Calculations on SrHfPd2Al in I-4m2 with LAK yield a volume of 22.7 Å³ per atom.
Calculations on CsK2H6N3 in Cm, #8 with DFT-HSE06 yield a volume of 16.0 Å³ per atom.
With OFR2, we obtain for RbMoTeO6 in P312, #149 a volume of 16.7 Å³ per atom.
With r²SCAN+SOC, we obtain for Ag2SnH6 in Fm-3m a volume of 11.0 Å³ per atom.
With r²SCAN+SOC, we obtain for Nb8Pd in I4/mmm, #139 a volume of 17.7 Å³ per atom.
Calculations on Ru2RhNiAl4 in Pmm2 (-2% uniaxial strain along [100]) with vdW-DF2 yield a volume of 13.8 Å³ per atom.
Calculations on half-Heusler TiPtGe in F-43m, #216 with PET-OMAD-S (machine-learned potential) yield a volume of 17.3 Å³ per atom.
Calculations on 2H-BaNiO3 in P63/mmc with DFT-r2SCAN yield a volume of 13.2 Å³ per atom. When it is measured, the volume is 13.20 Å³/atom (diffraction).
With DFT-PBEsol, we obtain for Pb3SSe2 in C2/m, #12 a volume of 27.5 Å³ per atom.
With DFT-HSE06, we obtain for Zr2Pd2LiAg in Amm2, #38 a volume of 17.6 Å³ per atom.
With r²SCAN+D4, we obtain for CaAl2B2O7 in R32 (at 8 GPa) a volume of 12.2 Å³ per atom.
Calculations on BiMoN3 in Cmcm with DFT-HSE06 yield a volume of 14.5 Å³ per atom.
With MACE-MPA-0 (machine-learned potential), we obtain for LaAg2Pt3 in Cmmm, #65 a volume of 19.9 Å³ per atom.
With DFT (LDA), we obtain for BaAuCd3 in I4mm a volume of 25.1 Å³ per atom.
Calculations on Mo2GaC MAX phase ((0001) biaxial strain, ε = +1%) with DFT-PBEsol yield a volume of 13.1 Å³ per atom.
Calculations on KAsF4 in C2 with SevenNet-l3i5 (machine-learned potential) yield a volume of 18.2 Å³ per atom.
With r²SCAN+SOC, we obtain for AgSc3As2Se2 in P-4m2 a volume of 27.9 Å³ per atom.
With DFT-r2SCAN, we obtain for ordered Si0.5Ge0.5 in Pnnm, #58 a volume of 21.3 Å³ per atom.
Calculations on In4N2PAs in Pmm2, #25 with DFT-PBEsol yield a volume of 20.5 Å³ per atom.
Calculations on W2MnSe4Te2 in P3m1, #156 with DFT (LDA) (remark: not the ground state; doubtful) yield a volume of 21.4 Å³ per atom.
With DFT-HSE06, we obtain for PbCdZn6Se8 in P-42m a volume of 25.7 Å³ per atom.
Calculations on Ba2AuN in R3m, #160 with DFT-PBEsol yield a volume of 27.0 Å³ per atom.
Calculations on LaRuC2 in Amm2, #38 with DFT-PBEsol yield a volume of 14.8 Å³ per atom.
With DFT-PBEsol, we obtain for YPtP in P-6m2, #187 a volume of 18.5 Å³ per atom.